At the DFT-LDA level, a neutral bismuth-on-tellurium antisite (next to 4 Bi and 2 Sb) in a sheet of BiSbSe₂Te (20-atom host supercell) shows an ionization energy of 5.59 eV. At the DFT-LDA level, orthorhombic ordered In₀.₆Al₀.₄As₀.₄Sb₀.₆ (space group #44) (remark: doubtful: it includes the strain energy of another functional's geometry) shows a formation enthalpy of -0.17 eV per atom. At the r²SCAN level, aluminum substituting for nickel (next to 8 Ni and 4 Si) in tetragonal ordered Ni₃Ge₀.₅Si₀.₅ (space group #123) (16.7% Al substitution) shows a near-Fermi-level density of states (DOS, window half-width ≈ 0.4 eV) of 0.594 states/eV per atom. At the DFT-LDA level, the (110) orthorhombic Fe₂CoCu surface (space group #47) (t_film = 6.0 Å) (remark: doubtful) shows a near-Fermi-level density of states (DOS, window half-width ≈ 0.2 eV) of 1.225 states/eV per atom and a near-EF spin polarization of -51.05 %. At the WC level, the (11-20) trigonal AgGaO₂ surface (space group #156) (t_film = 6.4 Å) (remark: doubtful: the cells may differ in a second way, such as a distortion that only some of them made, so their differences needn't come from the stated change) shows a surface energy per unit area of 0.28 J/m². At the PBE0@PBE level, monoclinic ordered W₀.₅Mo₀.₅S₂ (space group #8) shows a calculated Eg (direct) of 2.840 eV. Experimentally, W0.5Mo0.5S2 (alloy, P63/mmc) has a smallest direct gap of 1.85 eV (photoluminescence). According to GGA-PBE, monoclinic AlIn₃BP₅ (space group #8) has a harmonic mean of the directional hole effective masses of 0.197 m0. According to PBE+D3(BJ), a neutral gallium-on-sulfur antisite in β-GaS (space group #194) (S-rich case, periodic cell with 32 atoms) has an E_form of 5.09 eV. According to PET-MAD-S 1.6 (machine-learned potential), the (010) monoclinic ordered In₀.₅Al₀.₅P₀.₂₅As₀.₇₅ surface (space group #8) (t_film = 6.1 Å) has a surface energy per unit area of 0.72 J/m². According to GGA-PBEsol, the (11-20) surface of B2AlAsSb2 (space group P3m1) (3.8 Å film) has a calculated Eg (direct) of 1.212 eV. At the BLYP level, carbon substituting for phosphorus (3-fold site) in monoclinic Au₂P₃ (space group #12) (site fraction 1/18) (remark: doubtful: it includes the strain energy of another functional's geometry) shows a substitution energy of 1.79 eV. According to PBE0@PBE, wurtzite CdS (space group #186) has a calculated band gap Eg of 2.74 eV. Measurements on it find a band gap of 2.42 eV. At the GGA-PBE level, the (010) orthorhombic Hf₄CN surface (space group #65) (t_film = 15.1 Å) (remark: doubtful: it includes the strain energy of another functional's geometry) shows a surface energy per unit area of 2.15 J/m². According to HSE06@PBE, a two-dimensional structure of monoclinic In₆Se₅S (space group #8) (2 monolayers) has a calculated Eg (direct) of 1.754 eV. According to GGA-PBEsol, monoclinic ordered SnS₁.₂₅Se₀.₇₅ (space group #8) has a calculated maximum gap around the Fermi energy of 0.497 eV and a calculated HOMO-LUMO gap of 0.497 eV. Measurements on SnS1.25Se0.75 (alloy, P-3m1) find an optical gap of 1.71 eV (300 K, piezoreflectance). According to GGA-PBEsol, strontium substituting for lutetium in zircon-type LuPO₄ (site fraction 1/6) has a cell length a of 6.865 Å, a lattice parameter c of 6.011 Å, a mean dopant-site bond length (CN = 8) of 2.418 Å and a relative change in mean atomic volume of 3.110 %.